DFT results

Compound & Functional & Volume [Å³ per atom] & experimental value \\
\hline
cubic barium tin oxide & optB88-vdW & 14.9 & volume 13.87 Å³/atom (diffraction) \\